In experiments on BiCuOS (P4/nmm), the band gap is 1.1 eV (tetragonal ZrCuSiAs type, powder, 300 K, UV-Vis diffuse reflectance). GW (G₀W₀@r²SCAN) gives bismuth copper oxysulfide (P4/nmm) a calculated E_g^dir of 1.117 eV.
Experiment gives unstrained YTaO4 (C2/c) an optical gap of 5.0 eV (single crystal, absorption edge from Tauc plots of polarized transmittance). HSE gives yttrium tantalate (Cmc21) (cell parameters taken from LaTaO4) a calculated E_g^dir of 5.372 eV.
HSEsol gives InAl4As4P (R3m) a calculated E_g^dir of 1.824 eV.
M08-SO gives SrAg2S2 (I41/amd) (uniaxial [110] strain of -2%) a calculated E_g^dir of 4.732 eV.
r²SCAN predicts that AgCuAl2Te4 (I-4) (+3% biaxial strain parallel to (100)) has a calculated E_g^dir of 1.391 eV.
WC gives LaInF6 (Fm-3m) ((001) plane strained biaxially by +2%, remaining dimensions unchanged) a calculated E_g^dir of 5.859 eV.
HISS gives CdPtSn2O6 (Cmmm) (remark: doubtful) a calculated E_g^dir of 2.587 eV.
GGA-PBEsol predicts that K2GeClBr3 (Immm) has a calculated E_g^dir of 1.002 eV.
r²SCAN predicts that Al5AsSb4 (Imm2) (cell parameters taken from Ga5AsSb4) has a calculated E_g^dir of 1.261 eV.
B3PW91 predicts that yttrium orthoaluminate (R-3c) (+1.2% biaxial strain parallel to (0001)) has a calculated E_g^dir of 6.968 eV.
HISS+SOC predicts that YGa6AlN8 (P-42m) has a calculated E_g^dir of 4.097 eV.
r²SCAN+rVV10 gives CsRb2InBr4 (P2/m) a calculated E_g^dir of 3.565 eV.
In the lab, unstrained MgCu2SiS4 (orthorhombic, Pmn21) shows a band gap of 3.2 eV. GGA-PBEsol predicts that wurtz-stannite MgCu2SiS4 (-3.6% biaxial strain parallel to (010)) has a calculated E_g^dir of 1.886 eV.
r²SCAN predicts that Cs2SrMg2S4 (C2/m) (+0.8% biaxial strain parallel to (001)) has a calculated E_g^dir of 3.305 eV.
SCAN0 gives yttrium(III) selenide (C2/m) ((001) plane strained biaxially by +3%, remaining dimensions unchanged) a calculated E_g^dir of 3.539 eV.
HLE16 predicts that downeyite (selenium dioxide) has a calculated E_g^dir of 4.092 eV.